First-principles data

DFT-r2SCAN gives B2 RuGa [Pm-3m, no. 221] a volume of 13.5 Å³/atom. When it is measured, the volume is 13.64 Å³/atom (diffraction).
r2SCAN+U predicts that sodium cobalt oxide [Pna21, no. 33] has a density of 3.56 g/cm³ and an energy above competing phases of 130 meV/atom.